Crystal	Symmetry	System	Functional	Result	experiment
PbCl₂	Fm3̄m	-	GW (G₀W₀@PBE)	calculated band gap 4.77 eV	PbCl2 (Pnma): band gap = 4.86 eV (probably a direct gap, at an unstated temperature, from optical spectra, on microcrystals embedded in NaCl)
Y₂PtAuZn₂	P4mm	2 + 2 superlattice	GGA-PBEsol	density 10.17 g/cm³; mean distance to the nearest neighbour 2.822 Å; mean distance from Pt to its 14 nearest neighbours 3.085 Å; mean distance from Au to its 14 nearest neighbours 3.127 Å	-